First-principles data

compound	space group	system	method	remark	result	observed
InTe (indium monotelluride)	No. 194	atomically thin sheet, N = 3 layers	HSE06	-	ionization energy 5.21 eV	-
Ga₅P₄As	No. 8	-	PBEsol	without LO-TO splitting	ω_max(Γ) 378 cm-1	-
(0001) alpha-quartz silica surface	No. 154	film thickness 9.1 Å	LAK	-	ionization energy 8.72 eV	SiO2 (amorphous): ionisation energy 9.4 eV
(100) t-zirconia surface	-	film thickness 5.4 Å	BLYP	-	electron affinity χ 2.21 eV	ZrO2 (phase not stated): electron affinity 2.5 eV
Rb₂CaH₄	No. 139	-	PBEsol	-	volume per atom 20.5 A^3/atom	volume 21.57 Å³/atom (diffraction)
GeSi₄C₅	No. 82	Sb_{Ge}, 1 in every 4 substituted	PBEsol	-	lattice parameter a 6.985 angstrom; unit cell dimension c 4.443 angstrom; volumetric strain based on volume per atom 1.196 %	-
(001) silicon-I surface	-	8.2 Å slab, dangling bonds saturated with H	PBE	-	electron affinity χ 3.66 eV	-
RbTiPBr₂	No. 187	-	PBEsol	-	lattice parameter a 4.179 angstrom; unit cell dimension c 9.568 angstrom; theoretical density 3.720 g/cm^3; mean NN distance 2.648 angstrom; average distance from Rb to its 6 nearest neighbors 3.274 angstrom	-
NaTl-type LiZn	-	Ga_{Zn}, 1 in every 16 substituted	LDA	-	ΔE_sub -0.52 eV	-
D022-TiGa3	I4/mmm	(100) surface, 3.8 Å film	PBE	-	calculated energy gap 0.00 eV	bulk TiGa3 (tetragonal, I4/mmm): band gap 0 eV (a metal, no gap)
ThCu2Si2	P4/nmm	(100) surface, 4.1 Å film	PBEsol	-	work function 4.15 eV	-
Ru2B3	P63/mmc	(10-10) surface, 7.5 Å film	r2SCAN+D3(BJ)-ATM	-	density of electronic states g(E) within roughly 0.2 eV on either side of the Fermi level 0.369 states/eV per atom	-
WMoSeTe₃	No. 11	atomically thin sheet, 1L	rev-vdW-DF2	doubtful	electron affinity χ 3.70 eV	-
Si₉C	No. 160	-	PET-MAD-S 1.6 (machine-learned potential)	-	elastic modulus C44 58.72 GPa	-
Mn₂AlSb	No. 4	-	SevenNet-0 (machine-learned potential)	-	bulk modulus B 78 GPa	-
(110) 3C-silicon carbide surface	-	4.6 Å slab, dangling bonds saturated with H	optB88-vdW	doubtful: it includes the strain energy of another functional's geometry	surface formation energy with respect to the bulk and H₂ molecules 0.034 J/m²	-
P₂S₃ (diphosphorus trisulfide)	No. 2	atomically thin sheet, N = 2 layers	LDA	-	ionization energy 5.69 eV	-
GaAl₂N₃	No. 36	Ga_{Al}⁰ (site 2 of 2), pure-element reservoirs, 48-atom supercell	PBEsol	-	E_form 1.79 eV	-
BaSrTe₄O₁₂	No. 38	-	MACE-MPA-0 (machine-learned potential)	-	volume per atom 15.4 A^3/atom	-
(010) Ga₂AlAs₃ surface	No. 44	film thickness 6.0 Å	r2SCAN	-	ionization energy 5.49 eV	-
(110) bcc iron surface	-	film thickness 5.9 Å	LDA	-	net magnetic moment μ 2.52 μB per atom	-
V	Im-3m	(110) surface, 8.4 Å film	vdW-DF-C09	-	work function 4.49 eV	V (Im-3m): work function 4.3 eV
Na₂InGa₃O₆	-	atomically thin sheet	PET-OMat-S (machine-learned potential)	doubtful: the cell and its end members may not have kept one structure	E_mix (reference: InGaO₂ and NaGaO₂ sheets of the same type) -93.01 meV per atom	-
(110) TiSiGe surface	No. 22	film thickness 8.4 Å	r2SCAN	doubtful: it includes the strain energy of another functional's geometry	surface energy 1.96 J/m²	-